First-principles data

With PBE, we obtain for half-Heusler TaFeSb in F4̄3m a bulk modulus B0 of 176 GPa. With PBE, we obtain for ordered ScAl₀.₅Ga₁.₅As₃ in Cm (external pressure of 1.5 GPa) a N(E) within ~0.4 eV of EF of 0.359 states/eV per atom. Calculations on ordered ZnS₀.₅Se₀.₅ in P4̄m2 ((001) in-plane biaxial strain of -1.6%) with PBEsol yield a static dielectric constant ε0 of 10. With LDA, we obtain for MgIn3 in Pm-3m a theoretical density of 6.674 g/cm3, an average nearest-neighbor distance of 3.189 angstrom, a lattice parameter a of 4.510 angstrom and a ⟨dNN⟩ (Mg site, 12-fold coordination) of 3.189 angstrom. As measured, it has a = 4.6 Å (L1_2 (AuCu3 type)). Calculations on ordered W₀.₂₅Mo₀.₇₅S₂ in Imm2 (uniaxial strain ε = -3% along [001]) with PET-OMat-S+D3(BJ) (machine-learned potential) yield a V/N of 17 Å3/atom. With r2SCAN, we obtain for Cu₃VSe₂S₂ in Cmm2 ((010) in-plane biaxial strain of +1.2%) a hole conductivity effective mass (directional harmonic mean) of 0.655 m0, a strain energy Es of 1.343 meV/atom and a mean in-plane normal stress in the tension-positive convention of 0.998 GPa. Calculations on titanium dioxide in P4₂/nmc with GW (G₀W₀@LDA) yield a calculated direct gap Eg,dir of 3.959 eV. Experimentally, TiO2 (anatase, I41/amd) has a smallest direct gap of 3.5 eV. With SCAN, we obtain for RuIrNiAl3 in P4mm (remark: doubtful: it includes the strain energy of another functional's geometry) a ΔEf of -1.0 eV/atom. Calculations on Sc₆InN₇ in C2/m with SevenNet-0 (machine-learned potential) yield a bulk modulus B0 of 189 GPa. With PET-OMAD-S (machine-learned potential), we obtain for FeSi-type cobalt monosilicide ((001) in-plane biaxial strain of +0.5%) (remark: without LO-TO splitting) a highest optical phonon frequency at Γ of 431 cm-1. In experiments on unstrained CoSi (B20 cubic, P213), the highest zone-centre phonon is 423.4 cm⁻¹ (single crystal, 40 K, inelastic neutron scattering). With PET-OMAD-S (machine-learned potential), we obtain for PbHgS₂ in R3̄m (external pressure of 8 GPa) a V/N of 21 Å3/atom. With WC, we obtain for MgNi₂O₃ in P3̄m1 ((0001) in-plane biaxial strain of -3%) a magnetic moment per atom of 0.7 Bohr magnetons per atom. Calculations on InGa2N3 in P63mc with r2SCAN+D3(BJ)-ATM yield a V/N of 13 Å3/atom. Calculations on Ca₂TiCrO₆ in P4/mmm with r2SCAN yield a N(E) within ~0.2 eV of EF of 0.321 states/eV per atom, a degree of spin polarisation around EF of 100 % and a largest atomic spin magnetic moment of 2.017 μ_B. Calculations on MgCd₂Zn₃O₆ in Cm with LDA yield a calculated direct gap Eg,dir of 0.365 eV. With PBE+D3(BJ), we obtain for In3GaSe4 in P3m1 (+2% uniaxial strain along [11-20], other dimensions held) a strain energy Es of 1.939 meV/atom and an applied uniaxial stress (σ > 0 for tension) of 1.304 GPa. Calculations on Cd8SSe4Te3 in P3m1 (-1% biaxial strain in the (0001) plane) with PBE yield a lattice parameter a of 4.428 angstrom, a lattice parameter c of 29.49 angstrom, a theoretical density of 5.405 g/cm3, an average nearest-neighbor distance of 2.700 angstrom, a shortest Cd nearest-neighbour distance of 2.565 angstrom and a largest Cd–ligand distance in the first coordination shell of 2.866 angstrom. Calculations on zinc thiogallate in Fd3̄m with PBEsol+D3 (remark: doubtful: it includes the strain energy of another functional's geometry) yield a ΔEf of -0.9 eV/atom. With r2SCAN, we obtain for SiO2 in I4/mmm (+1.5% biaxial strain in the (001) plane, other dimensions held) a conduction-band effective mass of 0.60 m0. Experiment gives SiO2 (amorphous) an electron mass of 0.5 m_e (film, tunnelling effective mass, thermally grown thin oxide, Fowler-Nordheim tunnelling). Calculations on double perovskite cesium sodium lanthanum chloride with PET-MAD-S 1.6 (machine-learned potential) yield a bulk modulus B0 of 20 GPa. With PET-OMat-S (machine-learned potential), we obtain for HgFeAl₄Se₈ in F4̄3m a V/N of 23 Å3/atom. Calculations on a nanosheet of VSSe with BLYP yield a lowest optical phonon frequency at Γ (imaginary shown as negative) of 135.0 cm-1. With B3LYP, we obtain for Ba₂SnTiO₆ in Amm2 a calculated energy gap of 3.7 eV. Calculations on tetragonal PbTiO3 in P4mm (-2.25% uniaxial strain along [001], other dimensions held) with GW (G₀W₀@PBE) yield a calculated direct gap Eg,dir of 4.483 eV. Calculations on Li2W2O7 in P-1 with optB88-vdW yield a calculated direct gap Eg,dir of 3.646 eV. In experiments on it, the band gap is 4.03 eV (powder, UV-Vis diffuse reflectance). With PET-OMat-S (machine-learned potential), we obtain for B20 manganese monosilicide in P2₁3 ((001) in-plane biaxial strain of -1%) a strain energy Es of 2.595 meV/atom and a mean in-plane normal stress in the tension-positive convention of -3.673 GPa. With PBE, we obtain for InSn in Cmme (-3% biaxial strain in the (100) plane) a mean in-plane normal stress in the tension-positive convention of -0.713 GPa. With r2SCAN, we obtain for Ti₂MoRu in P4/mmm a N(E) within ~0.2 eV of EF of 0.713 states/eV per atom and a ⟨vF⟩ of 5.416 10⁵ m/s. Calculations on TiMo₃Se₄Te₄ in P3m1 ((0001) in-plane biaxial strain of +1%) with PBE+D3(BJ) yield a V/N of 22 Å3/atom. With HSE06@PBE, we obtain for CaPbPt₃O₈ in R3m a calculated energy gap of 1.7 eV. With LDA, we obtain for a sheet of ZrS2 (-1.5% uniaxial strain along a shortest lattice vector) a strain energy Es of 2.210 meV/atom and a uniaxial stress (tension positive) of -1.288 N/m. With PBEsol, we obtain for Mo₄RuCo in R3̄m (external pressure of 3 GPa) a lattice parameter a of 3.656 angstrom, a lattice parameter c of 24.39 angstrom, a theoretical density of 9.595 g/cm3, an average nearest-neighbor distance of 2.458 angstrom, a shortest Mo nearest-neighbour distance of 2.408 angstrom and a largest Mo–ligand distance in the first coordination shell of 3.135 angstrom.